Calculated properties

When a (001) slab of titanium(IV) oxide (TiO2) (Pnma) (13.6 Å thick film) is calculated with DFT (PBE), the ionisation energy is 6.58 eV. Experiment gives TiO2 (P42/mnm) an ionisation energy of 7.36 eV (single crystal, (001) face, photoelectron spectroscopy).

We ran r2SCAN+rVV10 on an isolated sheet of HfSSe (C2/m) (3-layer stack) and found that its ionisation energy is 6.17 eV.

When the (010) surface of InGa4P3As2 (Cm) (7.9 Å film) is calculated with DFT (r2SCAN), the ionisation energy is 5.40 eV.

When α-germanium(II) telluride(11-20) (R3m) (4.2 Å thick film) is calculated with DFT (r2SCAN), the ionisation energy is 4.75 eV.

We ran r2SCAN+D3(BJ) on an isolated sheet of Hf2SSe3 (P-3m1) (2-layer stack) and found that its ionisation energy is 6.01 eV.

When Al2YN3(100) (P21/m) (16.7 Å thick film) is calculated with r2SCAN+SOC, the ionisation energy is 2.85 eV.

We ran revTPSS on a (010)-oriented film of hafnium zirconate (HfZrO4) (t_film ≈ 7 Å, surface ∥ parent {100}_tet) and found that its ionisation energy is 5.78 eV.

When B3 aluminium antimonide(110) (8.8 Å thick film) is calculated with DFT (PBE), the ionisation energy is 4.86 eV. Experiment gives the (110) surface of AlSb (F-43m) an ionisation energy of 5.22 eV ((110) face).

When an isolated sheet of PtSn2S2Se4 (Cm) (2-layer stack) is calculated with vdW-DF-cx (remark: doubtful), the ionisation energy is 5.75 eV.

When ZnCdSSe(11-20) (R3m) (10.0 Å thick film) is calculated with HSE06@PBE, the ionisation energy is 6.31 eV.

When orthorhombic perovskite strontium zirconium trioxide(100) (Pnma) (11.6 Å thick film) is calculated with DFT (PBE), the ionisation energy is 5.86 eV.

When an isolated sheet of boron nitride (BN) (P-6m2) (2-layer stack) is calculated with DFT (PBEsol) (remark: doubtful), the ionisation energy is 5.94 eV.

When Hg2SSe(11-20) (P3m1) (4.3 Å thick film) is calculated with DFT (PBEsol), the ionisation energy is 5.55 eV.

We ran DFT (PBEsol) on an isolated sheet of BiSb3Te4Se2 and found that its ionisation energy is 5.21 eV.

When Al4PBi2Sb(11-20) (P3m1) (8.7 Å thick film) is calculated with DFT (r2SCAN), the ionisation energy is 4.91 eV.

We ran DFT (PBEsol) on a (11-20)-oriented film of AlScN2 (~9 Å thick ({110} of the parent cubic lattice), outermost Al replaced by B) and found that its ionisation energy is 3.70 eV.